DFT results

Sn4SeTe3 (space group P4/mmm) by PBEsol → density 6.485 g/cm³, mean distance to the nearest neighbour 3.061 Å, lattice constant a 4.397 Å, lattice constant c 12.41 Å, mean distance from the Sn site to its 6 nearest neighbours 3.107 Å
half-Heusler TaFeSb (space group F-43m, no. 216) by PBE → density 11.28 g/cm³, mean distance to the nearest neighbour 2.578 Å, lattice constant a 5.954 Å, mean distance from the Ta site to its 4 nearest neighbours 2.578 Å [experiment: a = 5.938 Å (cubic half-Heusler, ceramic, powder XRD)]
MgCuF4 (space group Cmmm) by PBE → density 3.920 g/cm³, mean distance to the nearest neighbour 2.008 Å, lattice constant a 6.573 Å, lattice constant b 6.655 Å, lattice constant c 3.173 Å, mean distance from the Cu site to its 6 nearest neighbours 2.049 Å
ErAs (space group Fm-3m) by PBEsol → density 8.602 g/cm³, mean distance to the nearest neighbour 2.859 Å, lattice constant a 5.719 Å, mean distance from the Er site to its 6 nearest neighbours 2.859 Å [experiment: a = 5.75 Å (NaCl type)]
rock-salt lanthanum monosulfide by PBEsol → density 5.799 g/cm³, mean distance to the nearest neighbour 2.903 Å, lattice constant a 5.807 Å, mean distance from the S site to its 6 nearest neighbours 2.903 Å [experiment: density 5660 kg/m³, a = 5.84 Å (rock-salt)]
TiTaSiGe (space group Pmmm, no. 47) by PBEsol → density 8.818 g/cm³, mean distance to the nearest neighbour 2.579 Å, lattice constant a 3.571 Å, lattice constant b 4.606 Å, lattice constant c 7.544 Å, mean distance from the Ta site to its 12 nearest neighbours 2.853 Å
HgZnSe2 (mercury zinc selenide) (space group R-3m, no. 166) by PBE → density 8.033 g/cm³, mean distance to the nearest neighbour 2.749 Å, lattice constant a 3.942 Å, lattice constant c 19.53 Å, mean distance from the Hg site to its 6 nearest neighbours 2.909 Å
Sr2ZrTiO6 (strontium zirconium titanium oxide) (space group P4mm, no. 99) by PBE → density 5.016 g/cm³, mean distance to the nearest neighbour 2.094 Å, lattice constant a 5.696 Å, lattice constant c 4.187 Å, mean distance from the Sr site to its 12 nearest neighbours 2.896 Å
Ti2CSi (space group Pmmn) by r2SCAN → density 4.262 g/cm³, mean distance to the nearest neighbour 2.186 Å, lattice constant a 2.996 Å, lattice constant b 4.844 Å, lattice constant c 7.293 Å, mean distance from the Ti site to its 6 nearest neighbours 2.403 Å
AlPN2 (space group P3m1) by PBE+D3(BJ) → density 3.226 g/cm³, mean distance to the nearest neighbour 1.812 Å, lattice constant a 2.875 Å, lattice constant c 24.73 Å, mean distance from the P site to its first shell of neighbours 1.844 Å
Cd3MgSe4 (cadmium magnesium selenide) (space group R-3m, no. 166) by r2SCAN → density 6.278 g/cm³, mean distance to the nearest neighbour 2.808 Å, lattice constant a 3.985 Å, lattice constant c 39.08 Å, mean distance from the Mg site to its 6 nearest neighbours 2.768 Å
L11 PdAg (space group R-3m, no. 166) by PBE → density 10.85 g/cm³, mean distance to the nearest neighbour 2.849 Å, lattice constant a 2.849 Å, lattice constant c 14.00 Å, mean distance from the Pd site to its 12 nearest neighbours 2.852 Å
Mg2ScNbO6 (magnesium scandium niobium oxide) (space group P4/mmm, no. 123) by r2SCAN → density 3.746 g/cm³, mean distance to the nearest neighbour 2.070 Å, lattice constant a 3.950 Å, lattice constant c 8.025 Å, mean distance from the Mg site to its 12 nearest neighbours 2.814 Å
silver (space group Fm-3m, no. 225) by r2SCAN → density 10.34 g/cm³, mean distance to the nearest neighbour 2.904 Å, lattice constant a 4.107 Å, mean distance from the Ag site to its 12 nearest neighbours 2.904 Å [experiment: density 10.5 g/cm³ (cubic close-packed), a = 4.09 Å (fcc, in calcined multiphase oxide composite powder, XRD Rietveld refinement)]
MoWN2 (molybdenum tungsten nitride) (space group P-6m2, no. 187) by PBEsol → density 12.78 g/cm³, mean distance to the nearest neighbour 2.163 Å, lattice constant a 2.845 Å, lattice constant c 5.706 Å, mean distance from the Mo site to its 6 nearest neighbours 2.202 Å
Ti4Pd7Ge6 (titanium palladium germanide) (space group Im-3m, no. 229) by PBEsol → density 8.732 g/cm³, mean distance to the nearest neighbour 2.586 Å, lattice constant a 8.051 Å, mean distance from the Pd site to its first shell of neighbours 2.527 Å
Sc2AlBi3 intermetallic (space group P-6m2, no. 187) by PBEsol → density 7.753 g/cm³, mean distance to the nearest neighbour 2.963 Å, lattice constant a 4.274 Å, lattice constant c 10.07 Å, mean distance from the Bi site to its 6 nearest neighbours 2.985 Å
InScO3 (space group P3m1) by PBEsol → density 5.892 g/cm³, mean distance to the nearest neighbour 2.115 Å, lattice constant a 3.371 Å, lattice constant c 5.949 Å, mean distance from the In site to its 7 nearest neighbours 2.298 Å
Ba2Ti2N3F3 (space group P-4m2, no. 115) by PBE → density 5.486 g/cm³, mean distance to the nearest neighbour 2.205 Å, lattice constant a 4.077 Å, lattice constant c 8.549 Å, mean distance from the Ti site to its 6 nearest neighbours 2.087 Å
GeSb2Se4 (space group I-4m2, no. 119) by r2SCAN → density 5.752 g/cm³, mean distance to the nearest neighbour 2.817 Å, lattice constant a 5.694 Å, lattice constant c 11.26 Å, mean distance from the Se site to its first shell of neighbours 2.839 Å
VMoGeSi3 (space group Amm2, no. 38) by PBEsol → density 6.286 g/cm³, mean distance to the nearest neighbour 2.590 Å, lattice constant a 4.501 Å, lattice constant b 4.516 Å, lattice constant c 7.896 Å, mean distance from the V site to its 10 nearest neighbours 2.610 Å
Ga4As3Bi (space group Pmm2, no. 25) by r2SCAN → density 5.957 g/cm³, mean distance to the nearest neighbour 2.493 Å, lattice constant a 4.120 Å, lattice constant b 8.258 Å, lattice constant c 5.839 Å, mean distance from the Bi site to its 4 nearest neighbours 2.677 Å
Fe3InO6 (iron indium oxide) (space group R3, no. 146) by PBE → density 5.759 g/cm³, mean distance to the nearest neighbour 1.960 Å, lattice constant a 5.187 Å, lattice constant c 14.05 Å, mean distance from the In site to its 6 nearest neighbours 2.204 Å
lithium oxide (space group Fm-3m, no. 225) by PBEsol → density 2.058 g/cm³, mean distance to the nearest neighbour 1.986 Å, lattice constant a 4.585 Å, mean distance from the O site to its 8 nearest neighbours 1.986 Å [experiment: density 2.01 g/cm³ (288 to 293 K), a = 4.611 Å (anti-fluorite, 298 K)]